When SrPtH4 (space group C2/c) is calculated with r2SCAN, the electronic permittivity by r2SCAN is 4.94.

We ran r2SCAN on orthorhombic PZT 50/50 (space group Amm2) and found that its electronic permittivity by r2SCAN is 5.79. As measured, PbZr0.5Ti0.5O3 (perovskite, P4mm) has an electronic permittivity of 5.64 (film, spectroscopic ellipsometry).